Ba₂InLiS₄ (I4̄)
functional: r2SCAN+rVV10
average volume per atom: 26 A^3/atom

Pb₂Te₃Tl₂ (Fdd2)
functional: r2SCAN+rVV10
average volume per atom: 34 A^3/atom

C₂N₂NiZn (P3m1)
functional: r2SCAN
average volume per atom: 12 A^3/atom

IrPaSe₄ (P2/m)
functional: r2SCAN
average volume per atom: 26 A^3/atom

MnF₄ (manganese tetrafluoride) (I4₁/a)
functional: r2SCAN
average volume per atom: 12 A^3/atom

CoCu₂OSe₂Sr (C2)
functional: r2SCAN
average volume per atom: 17 A^3/atom

YTe3 (Cmcm)
functional: rev-vdW-DF2
average volume per atom: 30 A^3/atom

CoO(OH) (cobalt(III) oxyhydroxide) (Pna2₁)
functional: r2SCAN+rVV10
average volume per atom: 7 A^3/atom
expt.: CoO(OH) (P63/mmc): volume = 7.77 Å³/atom (diffraction)

VOs2 (P-6)
functional: r2SCAN
average volume per atom: 14 A^3/atom

GaRh₂Zr (I4/mmm)
functional: PBE
average volume per atom: 16 A^3/atom

Pt₂Si₂U (P4/nmm)
functional: r2SCAN
average volume per atom: 18 A^3/atom
expt.: volume = 17.07 Å³/atom (diffraction)

LaNaSb (P4/nmm)
functional: r2SCAN
average volume per atom: 30 A^3/atom

F₈Pd₂Zr (I422), no spin
functional: r2SCAN
average volume per atom: 14 A^3/atom

antiperovskite Mn3PdN (Pm-3m)
functional: PBE
average volume per atom: 12 A^3/atom
expt.: volume = 12.60 Å³/atom (diffraction)

NaInTe2 (I-42d)
functional: r2SCAN
average volume per atom: 38 A^3/atom
expt.: NaInTe2 (I4/mcm): volume = 31.53 Å³/atom (diffraction)

ordered Rb₀.₅Na₀.₅GaTe₂ (C222)
functional: HSEsol
average volume per atom: 32 A^3/atom